Computed values

We ran r2SCAN+rVV10 on Au3Bi2CsNa2 (P-3m1) and found that its rigidity modulus is 13 GPa and its modulus of elasticity in tension is 34 GPa.

When EuHf2O6Sr (Cmmm) is calculated with r2SCAN meta-GGA, the ΔEf is -3.61 eV atom⁻¹.

We ran r2SCAN+U+rVV10 on F4MnTl (C2/c) and found that its mass density is 6.31 g/cc and its formation energy with respect to competing phases is -30 meV per atom.

When antifluorite rubidium telluride (Fm-3m) is calculated with GGA-PBE, the net magnetization is 0.00 μB per atom.

We ran GGA-PBE on Sr2Si (P4/nmm) and found that its computed smallest valence-to-conduction band separation at the same k-point is 0.33 eV.

When BiFe3 (Pm-3m) is calculated with r2SCAN meta-GGA, the ΔEf is 0.39 eV atom⁻¹.

When LiNi3Si (R3m) is calculated with r2SCAN meta-GGA, the mass density is 6.78 g/cc, the formation energy with respect to competing phases is 38 meV per atom, the cohesive energy Ec is 4.39 eV atom⁻¹ and the electronic density of states at the Fermi level N(EF) is 0.68 per eV per atom.

We ran HSE06 hybrid DFT on CsO2Rh (P63/mmc) and found that its computed smallest valence-to-conduction band separation at the same k-point is 3.27 eV.

When As3Rb2 (Fmmm) is calculated with r2SCAN+rVV10, the net magnetization is 0.00 μB per atom.

When osmium tetraphosphide (OsP4) (C2/c) is calculated with r2SCAN meta-GGA, the mass density is 6.50 g/cc, the formation energy with respect to competing phases is 26 meV per atom and the cohesive energy Ec is 4.77 eV atom⁻¹. When OsP4 (r (CdP4 type), P21/c) is measured, the density is 6.78 g/cm³ (298 K, X-ray density).

When AsBrO (C2) is calculated with r2SCAN+D4, the ΔEf is -0.88 eV atom⁻¹.

We ran r2SCAN meta-GGA on NaEu2Cl6 (P-3) and found that its mass density is 4.21 g/cc, its cohesive energy Ec is 3.99 eV atom⁻¹ and its electronic density of states at the Fermi level N(EF) is 1.22 per eV per atom.

When AgBaP (I41md) is calculated with GGA-PBEsol, the cell volume per atom is 24.9 Å3/atom. When AgBaP (P63/mmc) is measured, the volume is 25.76 Å³/atom (diffraction).

When BiCsZn (P63/mmc) is calculated with HSE06 hybrid DFT, the computed Eg is 0.00 eV.

We ran GGA-PBE on GeHLaMg (P-6m2) and found that its ΔEf is -0.64 eV atom⁻¹.

When RbTlCl2 (Fd-3m) is calculated with r2SCAN meta-GGA, the computed smallest valence-to-conduction band separation at the same k-point is 4.41 eV.